Simulation summary

With GGA-PBEsol, we obtain for ordered Cs0.5K0.5NbO3 [P4/mmm] a volume of 13.2 Å³ per atom.
Calculations on ordered Ba0.5Sr0.5TiO3 [Pmm2] (+1% biaxial strain in the (100) plane) with PET-OMat-S+D3(BJ) (machine-learned potential) yield a volume of 12.7 Å³ per atom.
Calculations on RuNiBi2 [P-3m1] (+0.8% biaxial strain in the (0001) plane) with vdW-DF2 yield a volume of 23.4 Å³ per atom.
With PET-MAD-S 1.6 (machine-learned potential), we obtain for ZrNb4C2N3 [R3m] a volume of 11.4 Å³ per atom.
With GGA-PBEsol, we obtain for KBiSn2O6 [P4/mmm] a volume of 13.3 Å³ per atom.
With DFT-LDA, we obtain for ZrSiC2 [P3m1] (+1% biaxial strain in the (0001) plane) a volume of 13.0 Å³ per atom.
Calculations on Ru2Co2PtAl5 [P4mm] with GGA-PBE yield a volume of 13.0 Å³ per atom.
Calculations on ordered Ta0.25Nb0.75N [Pmm2] with PET-OMat-S (machine-learned potential) yield a volume of 11.1 Å³ per atom.
Calculations on w-boron nitride [P6_3mc] (-2.4% biaxial strain in the (0001) plane) with PBE+D4 yield a volume of 5.6 Å³ per atom. Experimentally, unstrained BN (F-43m) has a volume of 5.91 Å³/atom (diffraction).
Calculations on tetragonal Nb4N3 (+1% biaxial strain in the (001) plane) with GGA-PBEsol yield a volume of 11.8 Å³ per atom.
With r²SCAN, we obtain for TaNb4VN6 [P-6] (+2% uniaxial strain along [1-100]) a volume of 11.2 Å³ per atom.
With GGA-PBEsol, we obtain for Fe2RhCo [Cmmm] (+1% biaxial strain in the (100) plane) a volume of 12.1 Å³ per atom.
With GGA-PBEsol, we obtain for La3Sn [Pm-3m] a volume of 30.2 Å³ per atom. In the lab, it shows a volume of 33.65 Å³/atom (diffraction).
With PET-MAD-S 1.6+D3(BJ) (machine-learned potential), we obtain for ordered Hg0.5Mg0.25Zn0.25S [P3m1] (P3m1 order with 10% unlike pairs) a volume of 23.1 Å³ per atom.
With PBE+D3(BJ), we obtain for TaMoS2Se2 [P-6m2] a volume of 19.2 Å³ per atom.
Calculations on Na2MgGeO4 [C2/m] with PET-OMAD-S (machine-learned potential) yield a volume of 10.3 Å³ per atom.
Calculations on MgCo7O8 [P3m1] with GGA-PBE (remark: not the ground state) yield a volume of 11.8 Å³ per atom.
With GGA-PBEsol, we obtain for ThOSe [P4/nmm] a volume of 18.6 Å³ per atom. Experiment gives it a volume of 18.88 Å³/atom (100 K, diffraction).
With SCC-DFTB (tight binding), we obtain for diamond cubic silicon [Fd-3m] a volume of 20.3 Å³ per atom. When Si (Fd-3m) is measured, the volume is 20.02 Å³/atom (298 K, diffraction).
Calculations on LuScAl2O6 [Fm-3m] with GGA-PBE yield a volume of 9.8 Å³ per atom.
Calculations on ordered AlAs0.25Sb0.75 [Cmmm] with GGA-PBEsol yield a volume of 20.6 Å³ per atom.
Calculations on hcp Cu [P63/mmc] (-0.8% biaxial strain in the (0001) plane) with GGA-PBEsol yield a volume of 11.2 Å³ per atom. Experiment gives unstrained Cu (Fm-3m) a volume of 11.81 Å³/atom (diffraction).
With SevenNet-0 (machine-learned potential), we obtain for PbSrNF [R3m] (remark: doubtful: it relaxed to a cell whose proportions differ from the given one's by over 8%) a volume of 23.3 Å³ per atom.
With GFN1-xTB (tight binding), we obtain for Ga5AlN6 [Cm] a volume of 12.8 Å³ per atom.